Within r2SCAN, Ca4Sc2Ga4O13 in I-42m is found to have a D_calc of 3.227 g/cm³, an average nearest-neighbour interatomic distance of 1.945 Å, a cell parameter a of 9.176 Å, a lattice constant c of 9.009 Å, an average distance from Sc to its 4 nearest neighbors of 1.969 Å and an average distance from Ga to its 4 nearest neighbors of 1.843 Å.
Within LDA, VCuAl2 in P4/mmm is found to have a ΔEf of -0.3 eV per atom.
Within r²SCAN+D3(BJ)-ATM, Ba2N2Cl in C2/c is found to have a DOS near EF (about ±0.4 eV) of 0.395 states/eV per atom.
Within r2SCAN, ordered Sn0.125Ge0.125Si0.75 in Pmm2 (sheared by +1.5% between the [010] and [001] axes) is found to have a lowest optical-branch frequency at the BZ center (negative for an imaginary mode) of 77.32 1/cm.
ordered V2CS0.5Se0.5 in P-6m2 was studied in HSE06, where its compression modulus equals 206 GPa.
Within PBEsol, ordered In0.5Ga0.5Te in I4/mcm is found to have a ΔEf of -0.3 eV per atom.
Within LDA, YPdP in P63/mmc (+3% biaxial strain in the (0001) plane) is found to have an average volume per atom of 18 A^3/atom.
Within TPSS, NaH in R3m is found to have an average volume per atom of 14 A^3/atom. Measurements on NaH (Fm-3m) find a volume of 14.53 Å³/atom (diffraction).